Nb3WS8 (Cmmm), at 6 GPa by PET-MAD-S 1.6 (machine-learned potential) => atomic volume 19 Å3/atom
Cd3 Hg3 S5 Se1 (P3m1), -1% equibiaxial strain in (0001) by Stillinger-Weber (force field) => atomic volume 25 Å3/atom
InGaZnO$_4$ (IGZO) (R3m) by DFT-PBE => atomic volume 12 Å3/atom
LaNbO$_4$ (lanthanum niobate) (P-4m2) by DFT-PBEsol => atomic volume 12 Å3/atom [expt.: LaNbO4 (C2/c): volume = 13.95 Å³/atom (diffraction)]